Compound & Space group & Functional & Result & experiment \\
\hline
Nb4CoP & No. 124 & r2SCAN meta-GGA & theoretical band gap 0.00 eV & - \\
CePt2In7 & No. 139 & r2SCAN meta-GGA & highest spin moment in any atom-centred sphere 0.97 Bohr magnetons & ordered moment 0.45 μB (for Ce, at 2 K, by neutron diffraction, on a single crystal) \\
La5P4S & No. 139 & r2SCAN+rVV10 & spectral width of the hyperbolic regime 0.00 eV; absorptive part ε2 of the interband dielectric function averaged from 800 to 2500 nm 2.1 & - \\
ZrTi2Rh4As4 & Pm & r2SCAN meta-GGA & 4s-projected electron count per As site in the occupied bands 1.6; centroid of the occupied As 4s PDOS (EF = 0) -12.17 eV; 4p-projected electron count per As site in the occupied bands 3.6; centroid of the occupied As 4p PDOS (EF = 0) -4.40 eV & - \\
monoclinic MnGeO3 & - & HSE06 hybrid DFT & theoretical band gap 2.61 eV & - \\
MgTi2V & No. 123 & r2SCAN meta-GGA & total magnetic moment per atom 0.28 μB per atom & - \\
Fr2CuCrS4 & No. 70 & r2SCAN+rVV10 & spontaneous magnetization 0.050 T; spin polarization P at the Fermi energy 100 % & - \\
Mn2Si & P-62m & r2SCAN meta-GGA & 3d-projected electron count per Mn site in the occupied bands 5.8; centroid of the occupied Mn 3d PDOS (EF = 0) -2.33 eV; 3p-projected electron count per Si site in the occupied bands 3.2; centroid of the occupied Si 3p PDOS (EF = 0) -3.88 eV & - \\
Ca8AuGa2 & No. 12 & r2SCAN meta-GGA & elastic tensor component C11 42.5 GPa; elastic tensor component C12 18.8 GPa; elastic tensor component C13 17.5 GPa; elastic tensor component C22 58.0 GPa; elastic tensor component C23 20.4 GPa; elastic tensor component C33 49.3 GPa & - \\
Y2NICl2 & C2/m & r2SCAN+rVV10 & shortest Y–N bond length 2.22 angstrom; shortest Y–Cl bond length 2.73 angstrom; shortest Y–I bond length 3.10 angstrom & - \\
Ca3Zn4Ge4 & Immm & r2SCAN meta-GGA & lightness in the CIE L*a*b* color space 79; color coordinate a* 0.00; yellowness (b*) -4; chroma C* 4 & - \\
KBaAu2H6 & No. 15 & r2SCAN meta-GGA & 1s-projected electron count per H site in the occupied bands 1.2; centroid of the occupied H 1s PDOS (EF = 0) -6.52 eV & - \\
Ba3Ta2S8 & No. 166 & r2SCAN+rVV10 & distance to the convex hull 29 meV/atom; cohesive energy 5.50 eV atom⁻¹; mass per unit volume 4.73 g/cm3; formation energy per atom including spin-orbit coupling -1.804 eV atom⁻¹ & - \\
Sc2HfRh3Si3 & No. 38 & r2SCAN meta-GGA & average volume per atom 15.7 Å³ per atom & - \\
AgIrF5 & No. 15 & r2SCAN meta-GGA & average volume per atom 15.0 Å³ per atom & - \\
NaHBrCl & Cm & r2SCAN+rVV10 shifted to the HSE06 gap & refractive index n (λ → ∞) 1.67; high-frequency dielectric constant 2.80; refractive index at 589 nm 1.70; Δn(λ → ∞) 0.289; birefringence (λ = 589 nm) 0.314; reciprocal dispersive power 36 & - \\